boron nitride (P-6m2) (ε_biax = -0.8% in the (0001) plane) was studied in r2SCAN+rVV10, where its lowest optical phonon frequency at Γ (imaginary shown as negative) equals 54.17 cm^-1. Within DFT-HSE06, Al3ScB2N6 (P3m1) (16 GPa) is found to have a calculated E_gap of 3.7 eV. Zr2N2O (I4/mmm) was studied in DFT-PBE, where its Hill shear modulus equals 38.85 GPa, its aggregate Young's modulus Y (VRH) equals 107.2 GPa, its highest Gamma-point phonon wavenumber of the calculated cell equals 800.7 cm^-1, its Poisson's ratio (Voigt–Reuss–Hill average) equals 0.380, its polycrystalline longitudinal sound velocity equals 6.919 km s⁻¹ and its S-wave velocity of the polycrystalline material equals 3.048 km s⁻¹. Within DFT-PBE, the scandium indium nitride Sc3InN4 (C2/m) (uniaxially strained by +0.75% along [001]) is found to have an a-axis lattice constant of 14.07 Å, a cell length b of 3.232 Å, a cell length c of 10.73 Å, a ρ of 5.322 g/cm3, a mean distance to the closest neighbouring atom of 2.246 Å and a d_min(N–first shell) of 2.201 Å. Within DFT-PBEsol, AgSbTeSe (R3m) is found to have a cell volume per atom of 25 Å³ per atom. the indium gallium telluride InGaTe2 (I4/mcm) (4 GPa, relaxed from I4/mcm) was studied in HSEsol, where its calculated E_gap equals 0.0 eV. titanium(II) chloride (P-3m1) was studied in DFT-PBEsol, where its net magnetic moment μ equals 0.1 μ_B/atom. Within CHGNet 0.3.0 (machine-learned potential), wurtzite BAs (P63mc) (+1% biaxial strain in the (0001) plane) is found to have a strain energy of 1.682 meV per atom and an average in-plane stress (σ_xx + σ_yy)/2 (tensile > 0) of 1.602 GPa. the molybdenum vanadium silicide MoVSi2 (Cmmm) was studied in LAK, where its DOS at E_F equals 0.685 states/eV per atom and its average Fermi velocity equals 5.315 10⁵ m/s. As measured, SiC (6H, P63mc) has a hole mass of 1 m_e (p-type, Hall measurements). Within WC, 21R-carborundum (R3m) (ε_biax = +0.8% in the (10-10) plane) is found to have a hole eff. mass (directional harmonic avg.) of 0.675 mₑ. Within SevenNet-0 (machine-learned potential), Hf2P (P-62m) is found to have a K_0 of 145 GPa. A 2D sheet of ReSSe was studied in DFT-r2SCAN, where its DOS near E_F (about ±0.2 eV) equals 1.020 states/eV per atom. Within rigid-ion Morse (force field), high-temperature clinoenstatite (magnesium metasilicate) (C2/c) (ε_biax = +0.75% in the (001) plane) is found to have a strain energy of 0.559 meV per atom and an average in-plane stress (σ_xx + σ_yy)/2 (tensile > 0) of 1.035 GPa. Lu2Sc2Si3 (P-6m2) was studied in DFT-PBE (remark: doubtful: the cell isn't fully relaxed), where its formation enthalpy equals -0.3 eV atom⁻¹. GaBP2 (R3m) (ε_biax = -1.5% in the (0001) plane) was studied in LAK, where its cell volume per atom equals 16 Å³ per atom. Tl2BrI (P4/mmm) was studied in BLYP, where its elastic stiffness c13 equals 5.93 GPa, its elastic stiffness c33 equals 28.49 GPa and its elastic stiffness c44 equals 3.65 GPa. In experiments on MoN (P63mc), the volume is 10.01 Å³/atom (diffraction). Within DFT-PBEsol, δ-molybdenum mononitride (P63mc) (initialized in the P63mc phase) is found to have a cell volume per atom of 10 Å³ per atom. Within DFT-PBEsol, the barium iron vanadium oxide Ba2FeVO6 (Pmm2) (ε_biax = -3% in the (100) plane) is found to have a maximum distance from V to its first-shell neighbors of 1.965 Å and a strain perpendicular to the (100) plane of 2.120 %. Within MACE-MPA-0 (machine-learned potential), InB2P3 (Imm2) is found to have a K_0 of 101 GPa. Within revPBE, yttrium sesquioxide (R-3) (2 GPa) (remark: doubtful: it includes the strain energy of another functional's geometry) is found to have an enthalpy difference with respect to the R-3c structure of 57.48 meV per atom. Nb2W3C2N3 (P-6m2) was studied in DFT-PBE, where its formation enthalpy equals -0.5 eV atom⁻¹. the chromium gallium boride Cr3GaB4 (Pmmm) (ε_biax = +3.6% in the (001) plane) was studied in DFT (LDA), where its DOS near E_F (about ±0.2 eV) equals 0.605 states/eV per atom. Within PET-OMat-S (machine-learned potential), AgCuAl (P3m1) is found to have a cell volume per atom of 15 Å³ per atom. In experiments on CdS (hexagonal, P63mc), the band gap is 2.42 eV. Within GW (G₀W₀@PBE), cadmium monosulfide (P63/mmc) is found to have a calculated E_g (direct) of 1.129 eV. Sn3GeO8 (P2) (uniaxially strained by -1% along [010]) was studied in DFT (LDA), where its calculated E_g (direct) equals 1.262 eV. Within DFT-PBE, intermetallic PtNi5 (P2/m) (uniaxially strained by +0.75% along [010]) is found to have a cell volume per atom of 12 Å³ per atom. sodium octafluoroprotactinate (I4/mmm) (uniaxially strained by +1.2% along [001]) was studied in DFT-PBEsol, where its calculated E_gap equals 4.4 eV. Within GFN1-xTB (tight binding), SnSi4Ge5 (I-4) (under uniaxial strain of +1% in the [001] direction, other dimensions fixed) is found to have a hole eff. mass (directional harmonic avg.) of 0.162 mₑ, a strain energy of 0.822 meV per atom and a σ_uniaxial (tensile > 0) of 1.100 GPa. Within DFT-PBEsol, Re2RuPtSi2 (Pmn21) (+1.6% biaxial strain in the (010) plane) is found to have a cell volume per atom of 14 Å³ per atom. Within vdW-DF, Ruddlesden-Popper ZrBa2O4 is found to have a calculated E_g (direct) of 3.240 eV. Within DFT-PBE, the lead niobium oxide Pb2Nb2O7 (Fd-3m) (ε_biax = -2.4% in the (001) plane) is found to have an electron effective mass m* of 0.89 mₑ. intermetallic HfZr2Ni3 (Amm2) (uniaxially strained by +3.6% along [100]) was studied in BLYP, where its DOS near E_F (about ±0.4 eV) equals 0.822 states/eV per atom.